Computed values

## ordered In₀.₅Ga₀.₅P₀.₅As₀.₅ (R3m), neutral antisite indium on the arsenic sublattice (In_As), biaxially strained by -0.75% in the (0001) plane (ordered-cell indices), supercell of 28 atoms, chemical potentials of the pure elements
PET-OMat-S (machine-learned potential) results
defect formation enthalpy ΔHf: 2.19 eV

## SnSi₄C₃Ge₂ (Cm), neutral antisite germanium on the silicon sublattice (Ge_Si) (site 2 of 4), 30-atom simulation cell
DFT (PBEsol) results
density of electronic states g(E) within roughly 0.4 eV on either side of the Fermi level: 0.135 states/eV per atom

## (112̄0)-oriented PdPtF₆ surface (R3̄), 10.5 Å thick layer
DFT (PBE) results
conduction band minimum below the vacuum level: 7.85 eV

## LaNiBN (P4/nmm), iron substituting for nickel (Fe_Ni), 1/8 substitution
DFT (PBE) results
unit-cell parameter a: 3.737 Å
lattice parameter c: 7.486 Å
mean dopant-site bond length (CN = 4): 2.082 Å
relative change in volume per atom: -0.212 %

## Si₂CGe (R3m), arsenic substituting for carbon (As_C), 1/7 substitution
DFT (PBEsol) results
remark: doubtful
ΔE_sub: -0.66 eV

## (112̄0)-oriented ScZnAlO₄ surface (R3m), 6.4 Å thick layer
DFT (PBEsol) results
average nearest-neighbor distance ⟨dNN⟩: 1.880 Å
film thickness t from the outermost nuclear positions: 5.168 Å
separation of the closest pair of atoms: 1.767 Å

## alpha-quartz BeF₂ (P3₁21)
PET-OMat-S (machine-learned potential) results
volume per atom: 11.9 Å3/atom
observed: volume 11.21 Å³/atom (100 K, diffraction)

## (112̄0)-oriented BaSi₂ surface (P6/mmm), 16.4 Å thick layer
r²SCAN+SOC results
remark: doubtful
density of electronic states g(E) within roughly 0.2 eV on either side of the Fermi level: 0.390 states/eV per atom

## ordered Zr₀.₅Ti₀.₅Se₂ (P2/m), atomically thin sheet, 1 monolayer
PET-MAD-S 1.6 (machine-learned potential) results
remark: doubtful: it includes the strain energy of another functional's geometry
cleavage energy: 0.04 J m⁻²

## MnFeGe₂ (P2₁)
DFT (PBEsol) results
separation of the closest pair of atoms: 2.351 Å

## NbN, thin film exposing the (101̄0) face, thickness of about 10 Å, with substitution of the outermost Nb by Hf
r2SCAN meta-GGA results
vacuum work function: 4.01 eV

## ZrNiAl (P-62m)
DFT (PBEsol) results
unit-cell parameter a: 6.814 Å
lattice parameter c: 3.487 Å
density ρ: 6.285 g/cm^3
average nearest-neighbor distance ⟨dNN⟩: 2.560 Å
separation of the closest pair of atoms: 2.431 Å
observed: a = 6.915 Å (X-ray diffraction)